DFT results

- hexagonal B2LaPd7 (P-6m2): r2SCAN meta-GGA volume 18.3 Å^3/atom
- rhombohedral InS2Sc (R-3m): r²SCAN+rVV10 volume 22.3 Å^3/atom
- rhombohedral BaP2Pb2 (R-3m): r2SCAN meta-GGA volume 31.3 Å^3/atom
- orthorhombic Ba5F8Sb2Te4 (Fmm2): rev-vdW-DF2 volume 25.7 Å^3/atom
- Na3LuSi2O7 (P63/m): r2SCAN meta-GGA volume 13.2 Å^3/atom [lab value: volume = 13.41 Å³/atom (diffraction)]
- KCrTe (P4/nmm): r²SCAN+rVV10 volume 28.8 Å^3/atom
- monoclinic Ca2Ge3Te5 (Cm): r2SCAN meta-GGA volume 30.1 Å^3/atom
- orthorhombic Au3Ba2Ge5 (Ibam): r2SCAN meta-GGA volume 22.8 Å^3/atom
- cubic FNa3O4Se (P-43m): r2SCAN meta-GGA volume 13.9 Å^3/atom
- rhombohedral Bi2Pb3Te6 (R-3m): r²SCAN+rVV10 volume 34.5 Å^3/atom
- hexagonal B2Ca (P6/mmm): r²SCAN+rVV10 volume 12.1 Å^3/atom
- orthorhombic BiISe (Cmc2_1): r²SCAN+rVV10 volume 36.0 Å^3/atom [lab value: BiISe (Pnma): volume = 32.34 Å³/atom (293 K, diffraction)]
- hexagonal Ga3Mn2Th (P6/mmm): r2SCAN meta-GGA volume 17.7 Å^3/atom
- orthorhombic B6LuMn2 (Immm): r2SCAN meta-GGA volume 8.9 Å^3/atom
- orthorhombic O3Sb2 (Iba2): r2SCAN meta-GGA volume 17.4 Å^3/atom [lab value: O3Sb2 (Fd-3m): volume = 17.34 Å³/atom (diffraction)]
- cubic CuS (F-43m): r²SCAN+rVV10 volume 17.0 Å^3/atom [lab value: CuS (P63/mmc): volume = 16.96 Å³/atom (295 K, diffraction)]
- cubic Hg3Th (Pm-3m): r2SCAN meta-GGA volume 25.6 Å^3/atom [lab value: Hg3Th (P63/mmc): volume = 23.94 Å³/atom (diffraction)]
- rhombohedral C2CsO6Sc (R-3m): HSE06 hybrid DFT volume 14.8 Å^3/atom
- cubic H4Pd3Sc (Pm-3m): r2SCAN meta-GGA volume 9.2 Å^3/atom
- tetragonal Bi2Li3Pt2 (I-42d): r²SCAN+rVV10 volume 18.4 Å^3/atom
- Hf3HgB4 (Pmmm): r2SCAN meta-GGA volume 12.6 Å^3/atom
- Y4N2S3 (C2/m): r²SCAN+rVV10 volume 21.0 Å^3/atom
- cubic F3KO9Ta4 (P2_13): DFT (PBEsol) volume 17.3 Å^3/atom
- monoclinic CsF7Sb2 (C2), spin polarisation off: r2SCAN meta-GGA volume 20.0 Å^3/atom [lab value: CsF7Sb2 (C2/c): volume = 18.58 Å³/atom (diffraction)]